compound & symmetry & method & result & measured \\
\hline
PbSb2O6-type SrSb2O6 & P-31m & HSE06 hybrid DFT & theoretical minimum direct band gap 5.06 eV; theoretical E$_{g}$^SOC 4.83 eV & band gap = 5.0 eV (powder, optical) \\
ScRhO$_{3}$ & R$\bar{3}$ & r2SCAN meta-GGA & theoretical minimum direct band gap 2.05 eV & - \\
strontium orthogermanate & Fd$\bar{3}$m & HSE06 hybrid DFT & theoretical minimum direct band gap 3.30 eV & - \\
GeAsSe & Pnna & HSE06+D3 & theoretical minimum direct band gap 2.06 eV; theoretical E$_{g}$^SOC 1.95 eV; density ρ 5.22 g/cc; formation energy with respect to competing phases -6 meV per atom & density = 5.03 g/cm³ (X-ray density, X-ray diffraction) \\